{"compound": "orthorhombic Ba2OCl2", "space_group": "No. 65", "system": "keeping the Ba2OBr2 lattice", "method": "HSE06@PBE", "calculated smallest direct gap [eV]": 4.824}
{"compound": "monoclinic ordered WS1.25Se0.75", "space_group": "No. 6", "system": "+2% biaxial strain parallel to (001)", "method": "DFT-LDA", "calculated smallest direct gap [eV]": 1.226}
{"compound": "cinnabar-type HgSe", "space_group": "P3121", "system": "+1.5% biaxial strain in the (10-10) plane", "method": "GW (G₀W₀@PBE)", "calculated smallest direct gap [eV]": 1.129, "experimental value": "unstrained HgSe (F-43m): band gap = 0.0 eV (zero-gap material)"}
{"compound": "tetragonal SnTiSr2O6", "space_group": "No. 123", "method": "DFT (PBE)", "calculated smallest direct gap [eV]": 3.019}
{"compound": "MgZnO2", "space_group": "P3m1", "method": "DFT (PBEsol)", "calculated smallest direct gap [eV]": 1.542, "experimental value": "MgZnO2 (alloy, P63mc): band gap = 4.5 eV (film)"}
{"compound": "rock salt CaSe", "space_group": "No. 225", "method": "HSE06 hybrid DFT", "calculated smallest direct gap [eV]": 4.084, "experimental value": "smallest direct gap = 4.9 eV (NaCl structure, 2 K, at X)"}
{"compound": "rhombohedral Zr3Ge3N8", "space_group": "No. 146", "system": "+1% biaxial strain parallel to (0001)", "method": "HSE06@PBE", "calculated smallest direct gap [eV]": 3.393}
{"compound": "monoclinic Al2GaN3", "space_group": "No. 8", "system": "Cm ordering, 50% unlike pairs", "method": "r2SCAN meta-GGA", "calculated smallest direct gap [eV]": 3.942, "experimental value": "Al2GaN3 (alloy, P63mc): band gap = 4.87 eV (film, optical transmittance and reflectance)"}
{"compound": "tetragonal ordered HfSn0.5Si0.5O4", "space_group": "No. 119", "system": "+3% biaxial strain parallel to (001)", "method": "DFT-LDA", "calculated smallest direct gap [eV]": 3.318}
{"compound": "rhombohedral AlInMgO4", "space_group": "No. 160", "system": "pressurized to 4.5 GPa", "method": "DFT (PBE)", "calculated smallest direct gap [eV]": 2.857}
{"compound": "orthorhombic Al3P2As", "space_group": "No. 21", "system": "+2.4% biaxial (001) strain at constant perpendicular cell length", "method": "DFT (PBEsol)", "calculated smallest direct gap [eV]": 1.321}
{"compound": "rhombohedral Cu2Se", "space_group": "No. 166", "method": "HSE06 hybrid DFT", "calculated smallest direct gap [eV]": 1.758, "experimental value": "Cu2Se (fluorite, Fm-3m): band gap = 1.2 eV (300 K, direct, uncertain)"}
{"compound": "monoclinic SnBaS2", "space_group": "No. 14", "method": "rev-vdW-DF2", "calculated smallest direct gap [eV]": 1.803, "experimental value": "band gap = 2.4 eV (monoclinic)"}
{"compound": "Ga2PAs", "space_group": "P3m1", "method": "DFT-LDA", "calculated smallest direct gap [eV]": 0.807, "experimental value": "GaP0.5As0.5 (alloy, F-43m): smallest direct gap = 2.04 eV (polycrystal, 1e+17 carriers per cm³, 300 K, electroreflectance)"}
{"compound": "rhombohedral CoAgO2", "space_group": "No. 166", "system": "+1.5% uniaxial deformation along [0001], cell otherwise fixed", "method": "HSE06 hybrid DFT", "remark": "doubtful: the step to a band edge, which was taken from another method's bands, may not hold here", "calculated smallest direct gap [eV]": 3.293}
{"compound": "Sc2Ge2S5", "space_group": "P-3m1", "method": "GW (G₀W₀@PBE)", "calculated smallest direct gap [eV]": 1.256}
{"compound": "trigonal ordered Mo0.5W0.5S1.5Se0.5", "space_group": "No. 156", "method": "DFT-LDA", "calculated smallest direct gap [eV]": 1.604}
{"compound": "KAlHf2O6", "space_group": "P4/mmm", "method": "PBE0", "calculated smallest direct gap [eV]": 2.427}
{"compound": "ordered AlSe0.5S0.5", "system": "2D form, biaxially strained in plane by +2%", "method": "DFT-LDA", "calculated smallest direct gap [eV]": 2.567}
{"compound": "monoclinic ordered W0.25Mo0.75O3", "space_group": "No. 6", "system": "+1.5% biaxial (001) strain at constant perpendicular cell length", "method": "DFT-LDA", "calculated smallest direct gap [eV]": 2.378}
{"compound": "YScAlN3", "space_group": "P3m1", "method": "HSEsol", "calculated smallest direct gap [eV]": 2.605}
{"compound": "CuAu-type In0.5Ga0.5As", "system": "-1.5% biaxial strain parallel to (001)", "method": "HSE06 hybrid DFT", "calculated smallest direct gap [eV]": 0.449, "experimental value": "unstrained In0.5Ga0.5As (alloy, F-43m): band gap = 0.75 eV"}
{"compound": "InS", "system": "sheet, +1.6% uniaxial strain in its plane, at right angles to a shortest lattice vector", "method": "HSE06+D3(BJ)-ATM", "calculated smallest direct gap [eV]": 2.820}
{"compound": "trigonal Ga6In6TeS2Se9", "space_group": "No. 157", "system": "+1.2% biaxial strain parallel to (0001)", "method": "HSE06@PBE", "calculated smallest direct gap [eV]": 0.982}